Calculated properties

rubidium nickel rhodium bromide (RbNiRhBr6) in P312, trigonal by r²SCAN+U+rVV10 → saturation magnetic polarisation J_s 0.083 T
Ti3PtO in I4/mcm by DFT-r2SCAN → saturation magnetic polarisation J_s 0.18 T, spin polarization ratio at the Fermi level 37 %
YFe2 intermetallic in I41/amd, tetragonal by DFT-r2SCAN → saturation magnetic polarisation J_s 0.87 T, spin polarization ratio at the Fermi level -64 %; vs measured: YFe2 (Fd-3m): net moment = 0.967 μB/atom (at 4.2 K)
Fe2Co in P-3m1 by DFT-r2SCAN → saturation magnetic polarisation J_s 2.45 T, spin polarization ratio at the Fermi level -32 %; vs measured: Fe2Co (phase not stated): saturation magnetisation = 2.43 T (298 K, saturation induction, approximate composition)
thallium uranium fluoride (TlUF5) in P21/c, monoclinic by r²SCAN+U → saturation magnetic polarisation J_s 0.20 T
Sc5CoAg2 intermetallic in Pbam, orthorhombic by DFT-r2SCAN → saturation magnetic polarisation J_s 0.005 T, spin polarization ratio at the Fermi level 15 %
niobium tungsten selenide (Nb3WSe8) in Cm, monoclinic by r²SCAN+rVV10 → saturation magnetic polarisation J_s 0.044 T, spin polarization ratio at the Fermi level 90 %
Rb3Ce2InSe6 in C2/m by r²SCAN+rVV10 → saturation magnetic polarisation J_s 0.062 T
InCrBr2Cl in P4/mmm by r²SCAN+U+rVV10 → saturation magnetic polarisation J_s 0.35 T, spin polarization ratio at the Fermi level 100 %
O24 P6 Sn1 W3 in P1, triclinic by r²SCAN+U → saturation magnetic polarisation J_s 0.098 T
MgZrAg2 intermetallic in P4/mmm, tetragonal by DFT-r2SCAN → saturation magnetic polarisation J_s 0.13 T, spin polarization ratio at the Fermi level 19 %
cesium rubidium manganese oxide (Cs2RbMnO4) in Imm2, orthorhombic by r²SCAN+U → saturation magnetic polarisation J_s 0.13 T
TiTaFe2 intermetallic in P4/mmm, tetragonal by DFT-r2SCAN → saturation magnetic polarisation J_s 0.23 T, spin polarization ratio at the Fermi level 52 %
FeRh12Pt3 intermetallic in P4/mmm, tetragonal by DFT-r2SCAN → saturation magnetic polarisation J_s 0.17 T, spin polarization ratio at the Fermi level 1 %
thallium neptunium chloride (Tl2NpCl6) in P21/c, monoclinic by r²SCAN+rVV10 → saturation magnetic polarisation J_s 0.13 T
scandium manganese gallium carbide (Sc2Mn4Ga3C3) in C2/c, monoclinic by DFT-r2SCAN → saturation magnetic polarisation J_s 0.12 T, spin polarization ratio at the Fermi level 0.0 %